Calculated properties

At the LDA level, Bi2 Sb1 Sc3 in #164 shows a bulk elastic modulus of 72 GPa.
At the PET-OMAD-S (machine-learned potential) level, Nb2 W5 in #166 shows a bulk elastic modulus of 250 GPa.
At the PBEsol level, B2 Ba2 O6 Sr1 in #166 shows a bulk elastic modulus of 83 GPa.
According to PBEsol, Cs2 In1 Sb1 in #38 has a theoretical energy gap of 0.20 eV.
At the HISS level, Hf2 Pd3 Zn6 Zr1 in #44 shows a theoretical energy gap of 0.00 eV.
At the r²SCAN level, scheelite-type strontium molybdate(VI) in #88 (+0.75% biaxial strain in the (001) plane) shows an εs of 9.3. Measurements on unstrained SrMoO4 (I41/a) find a static permittivity of 9.49 (ceramic, microwave frequency).
According to PBEsol+D3(BJ), indium metal in #139 has a volume per atom of 24.3 Å³ per atom. When it is measured, the volume is 26.14 Å³/atom (diffraction).
According to r²SCAN, ordered Sn0.5Si0.125Ge0.375 in #160 has a lowest optical-branch frequency at the BZ center (negative for an imaginary mode) of 33.48 cm^-1.
At the PBEsol level, BaCoF6 in R-3m (remark: doubtful) shows a formation energy per atom of -2.58 eV atom⁻¹.
According to r²SCAN, Au1 Mo1 Nb2 in #123 has a crystallographic density Dx of 11.53 g/cm3, an average distance from each atom to its closest neighbor of 2.792 Å, an a-axis length of 3.308 Å, a c-axis length of 6.301 Å and an average of the 14 shortest interatomic distances from the Nb site of 3.007 Å.
At the GLLB-SC level, Ga2 Ge1 Se1 in #122 shows an effective mass of electrons of 0.04 mₑ.
According to PBEsol, sodium bismuth disulfide in #160 (remark: without LO-TO splitting) has a highest phonon wavenumber at q = 0 (without LO–TO splitting) of 256 cm^-1.